With optB86b-vdW, we obtain for ScAlN2 (space group P4/mmm) an effective mass of electrons of 0.23 m0.
Calculations on TaTi2Al6 (space group C222) (under 20 GPa pressure) with r²SCAN yield a length of lattice vector a of 4.738 Å, a unit-cell parameter b of 8.185 Å, a unit-cell parameter c of 6.732 Å, a density of 5.579 g/cm3, a mean nearest-neighbor separation of 2.610 Å and a smallest first-neighbour distance of tantalum of 2.631 Å.
Calculations on ScHO2 (space group Cmc2_1) (under 6 GPa pressure) with CHGNet 0.3.0+D3(BJ) (machine-learned potential) yield a lowest zone-center optical phonon frequency (negative if imaginary) of 132.7 cm⁻¹.
Calculations on AlIn3As4 (space group P-43m) with GGA-PBEsol yield a length of lattice vector a of 5.973 Å, a density of 5.231 g/cm3 and a mean nearest-neighbor separation of 2.535 Å.
Calculations on ErCoO3 perovskite with PBE+U yield a length of lattice vector a of 5.458 Å, a unit-cell parameter b of 7.366 Å and a unit-cell parameter c of 5.121 Å. In experiments on it, a = 5.419, b = 7.352, c = 5.121 Å (diffraction, on the paper's own axes).
With r²SCAN, we obtain for Cu2GaAlO4 (space group P2/m) (under 10 GPa pressure) (remark: doubtful) a hole effective mass (harmonic mean over directions) of 1.028 m0.
With GGA-PBE, we obtain for PtNi5Si3 (space group Amm2) a calculated bandgap of 0.0 eV.
Calculations on Al2PAs (space group P3m1) (+1.2% shear strain between [1-100] and [0001]) with GGA-PBE (remark: doubtful) yield an effective mass of electrons of 0.32 m0.
With GGA-PBE, we obtain for ZnTiO3 (space group Pna21) (+3% biaxial strain in the (001) plane) a lowest zone-center optical phonon frequency (negative if imaginary) of 67.42 cm⁻¹.
With CHGNet 0.3.0 (machine-learned potential), we obtain for beta-Si3N4 (space group P63/m) (started as P63) a volume per atom of 11 Å³/atom. In experiments on Si3N4 (P63/m), the volume is 10.42 Å³/atom (diffraction).
With GGA-PBEsol, we obtain for SrCaMg4 (space group P6_3mc) a volume per atom of 29 Å³/atom.
With BLYP, we obtain for Rh2O3(II)-type In2O3 a calculated direct gap E_g,dir of 0.758 eV. As measured, In2O3 (bixbyite, Ia-3) has an optical gap of 3.71 eV.
With WC, we obtain for cubic CdF2 (-4.5% [110] uniaxial strain, lateral dimensions fixed) an effective mass of electrons of 0.38 m0. As measured, unstrained CdF2 (Fm-3m) has an electron mass of 0.4 m_e.
Calculations on zinc-blende SnC (space group F-43m) with r²SCAN yield a volume per atom of 16 Å³/atom.
With GGA-PBEsol, we obtain for VCr2Sn (space group Fm-3m) (remark: doubtful) a bulk modulus B_0 of 168 GPa.
Calculations on Sr2Ag5Zn5 (space group P6mm) (under biaxial strain of +1.5% in the (0001) plane, other dimensions fixed) with PET-OMat-S (machine-learned potential) yield an E_strained − E_unstrained of 3.404 meV per atom and a ⟨σ_∥⟩ (tension positive) of 1.675 GPa.
Calculations on Li2BiVO6 (space group R3) (with the lattice vectors of Li2BiNbO6) with GGA-PBE (remark: doubtful) yield a hole effective mass (harmonic mean over directions) of 2.135 m0.
With optB86b-vdW, we obtain for PtSb2 (space group P31m) (on the lattice of PtBi2) a calculated bandgap of 0.0 eV. Measurements on unstrained PtSb2 (pyrite, Pa-3) find a band gap of 0.1 eV (indirect, optical absorption).
With r²SCAN, we obtain for SnGe2Te3 (space group I4/mmm) (remark: doubtful: it includes the strain energy of another functional's geometry) an E_form of -0.1 eV per atom.
With GGA-PBE, we obtain for Ge2Si (space group Imm2) a hole effective mass (harmonic mean over directions) of 0.089 m0.
Calculations on delta′-NbN (under biaxial strain of -3% in the (10-10) plane, other dimensions fixed) with GGA-PBEsol yield a lowest zone-center optical phonon frequency (negative if imaginary) of 195.4 cm⁻¹.
With SCAN, we obtain for NaCrTeS4 (space group P2/m) a magnetization M of 0.4 μB per atom.
With PET-OMat-S (machine-learned potential), we obtain for Cu2CdSnO4 (space group P-3m1) (biaxially strained by +1.5% in the (0001) plane) a volume per atom of 15 Å³/atom.
With GGA-PBE, we obtain for InGa4P5 (space group Imm2) (+3% uniaxial strain along [100]) a hole effective mass (harmonic mean over directions) of 0.176 m0, an E_strained − E_unstrained of 6.597 meV per atom and a uniaxial normal stress (compression negative) of 3.274 GPa.
With PBE+D3(BJ), we obtain for P (space group Cmce) (at 1 GPa) a lowest zone-center optical phonon frequency (negative if imaginary) of 79.66 cm⁻¹.
With GGA-PBE, we obtain for NbBGe2 (space group R3m) an E_form of 0.2 eV per atom.
Calculations on Mo4AlS8 (space group F-43m) with GGA-PBE (remark: doubtful) yield a DOS within ~0.4 eV of E_F of 0.369 states/eV per atom and a spin polarisation of the electronic states near the Fermi level of -12.17 %.
Calculations on an isolated sheet of VS2 with GGA-PBE yield a largest on-site spin moment of 0.882 Bohr magnetons, a DOS within ~0.2 eV of E_F of 0.297 states/eV per atom and a spin polarisation of the electronic states near the Fermi level of -13.88 %.
Calculations on AlTaSe4 (space group P-6m2) with optB88-vdW (remark: doubtful) yield a DOS within ~0.4 eV of E_F of 0.752 states/eV per atom.
Calculations on Co5PdNi4 (space group P3m1) with r2SCAN+rVV10 yield a magnetization M of 1.2 μB per atom.
With GGA-PBE, we obtain for cubic LaMnO3 a length of lattice vector a of 3.913 Å, a density of 6.704 g/cm3 and a mean nearest-neighbor separation of 2.118 Å. In the lab, LaMnO3 (distorted perovskite, pseudocubic) shows a density of 6.89 g/cm³ (calculated from crystal structure).
Calculations on MoReSe4 (space group R3m) with rev-vdW-DF2 yield a DOS within ~0.2 eV of E_F of 0.623 states/eV per atom, a spin polarisation of the electronic states near the Fermi level of 15.32 % and a largest on-site spin moment of 0.372 Bohr magnetons.